[PBEsol] Ag2Ni5 [I4/mmm]: atomic volume = 12.2 A^3/atom
[r2SCAN+D3(BJ)-ATM] NbIr3 [Pm-3m], +2% uniaxial strain along [110]: atomic volume = 14.9 A^3/atom; vs experimental value: unstrained NbIr3 (Pm-3m): volume 14.75 Å³/atom (diffraction)
[SevenNet-0 (machine-learned potential)] zinc sulfide [P63mc]: atomic volume = 20.2 A^3/atom; vs experimental value: volume 19.78 Å³/atom (16-layer polytype, diffraction)
[PET-OMAD-S+D3(BJ) (machine-learned potential)] ordered ZnS0.5Te0.5 [R3m], +3% isotropic strain within the (10-10) plane: atomic volume = 23.5 A^3/atom